DFT results

Bi2AlGa (space group #156) / WC (remark: doubtful) / density of electronic states g(E) within roughly 0.2 eV on either side of the Fermi level: 0.043 states/eV per atom
SnO, Sb substituting for Sn in a sheet, 25% Sb / DFT-PBEsol / density of electronic states g(E) within roughly 0.4 eV on either side of the Fermi level: 0.509 states/eV per atom
AlIn3As4 (space group #160), neutral arsenic-on-indium antisite defect (site 3 of 3), 32-atom cell, chemical potentials of the pure elements / DFT-PBE (remark: doubtful: it includes the strain energy of another functional's geometry) / E_form: 1.46 eV
Na3SbS4 (space group I-43m), (001) surface, 10.7 Å film / DFT-r2SCAN / valence band maximum below the vacuum level: 6.52 eV
Ta2O5(010) surface (space group #65), 19.5 Å thin film / DFT-PBEsol / valence band maximum below the vacuum level: 5.65 eV
FeB-type HfSi(100) surface, 10.2 Å thin film / PET-MAD-S 1.6 (machine-learned potential) / surface energy: 2.75 J m⁻²
TaW2CN2 (space group Amm2), (010) surface, 13.2 Å film / r2SCAN+rVV10 / density of electronic states g(E) within roughly 0.2 eV on either side of the Fermi level: 0.254 states/eV per atom
Ga2AlInZn2O8 (space group #8) / DFT-PBE / ΔEf: -1.87 eV per atom
GaInSSe (space group #156), neutral vacant indium site (next to 1 Ga and 3 S), 32-atom supercell / r2SCAN+D3(BJ)-ATM / maximum site-projected spin moment: 0.147 Bohr magnetons
ZnCo (space group #194) / PET-OMat-S (machine-learned potential) / elastic stiffness coefficient c44: 48.89 GPa / Hill-averaged Poisson ratio: 0.343 / polycrystalline P-wave velocity: 4.905 km s⁻¹ / shear sound speed (polycrystalline): 2.397 km s⁻¹ / elastic-constant Debye temperature TD: 347.8 K
In6TeSSe4 (space group Cm) / SevenNet-l3i5+D3(BJ) (machine-learned potential) (remark: without LO-TO splitting) / highest phonon wavenumber at q = 0 (without LO–TO splitting): 267 1/cm
WTiSi4(110) surface (space group #22), 4.0 Å thin film / vdW-DF2 / WF: 4.18 eV
cubic TiSrO3 / DFT-r2SCAN / V/N: 12.0 A^3/atom [observed: volume 11.85 Å³/atom (diffraction)]
rock salt SrSe (space group #225) / r2SCAN+D3(BJ) / calculated energy band gap: 2.65 eV [observed: band gap 3.81 eV (NaCl type, single crystal, 2 K, indirect, X conduction band to Γ valence band)]
ZnMgO2 (space group #5), neutral vacant magnesium site (site 2 of 3), 36-atom supercell / PBEsol+D3(BJ) / total spin magnetic moment of the cell: 2 Bohr magnetons / maximum site-projected spin moment: 0.452 Bohr magnetons
AlSc4N5 (space group #12), neutral vacant scandium site (site 1 of 2), 30-atom supercell / DFT-PBEsol (remark: doubtful) / total spin magnetic moment of the cell: 0.407 Bohr magnetons / maximum site-projected spin moment: 0.061 Bohr magnetons
AgTaS3 (space group Cmcm), As substituting for S (4-fold site), 1 in 18 / AM05 (remark: doubtful: it includes the strain energy of another functional's geometry) / substitution energy: 1.67 eV
Ba2SrTi3O9 (space group Cmmm) / DFT-PBEsol (remark: doubtful) / direction-averaged hole mass mh (harmonic mean): 1.137 m0
Ge3SiO8 (space group Cmmm), neutral O interstitial, 24-atom cell, from the pure elements / DFT-PBEsol (remark: doubtful: it includes the strain energy of another functional's geometry) / E_form: 3.25 eV
CaMnSi (space group P4/nmm), (100) surface, 3.9 Å film / DFT (LDA) / density of electronic states g(E) within roughly 0.2 eV on either side of the Fermi level: 0.940 states/eV per atom / spin polarization near the Fermi level: -57.97 % / maximum site-projected spin moment: 2.683 Bohr magnetons
NbRu2Al (space group Fm-3m) / DFT-r2SCAN / density of electronic states g(E) within roughly 0.2 eV on either side of the Fermi level: 0.042 states/eV per atom
CuCo (space group #10) / DFT-PBE / density of electronic states g(E) within roughly 0.2 eV on either side of the Fermi level: 0.831 states/eV per atom / spin polarization near the Fermi level: -60.51 % / maximum site-projected spin moment: 1.564 Bohr magnetons
Cs2PtF6 (space group Fm-3m), O substituting for F, 4.17% O / DFT-PBEsol / unit-cell edge length a: 8.973 Å / ⟨dNN⟩ at the dopant site: 1.858 Å / lattice volume change on a per-atom basis: 0.138 %
TaNb4CN4 (space group P3m1), neutral B interstitial, 40-atom cell / DFT-PBE / maximum change in position of a host atom: 0.072 Å